DFT results

When a Te_Ga center in tetragonal silver gallium sulfide (1 in 8) is calculated with DFT (PBEsol), the calculated widest gap near the Fermi level is 0.365 eV and the calculated gap between filled and empty levels is 0.000 eV. Experiment gives undoped AgGaS2 (I-42d) a band gap of 2.7 eV (77 K, photoluminescence excitation).

We ran HSE06 hybrid DFT on a neutral Ga_i center in Ga3Al2N2P3 (I-4m2) (50-atom cell) and found that its calculated widest gap near the Fermi level is 0.642 eV and its calculated gap between filled and empty levels is 0.000 eV.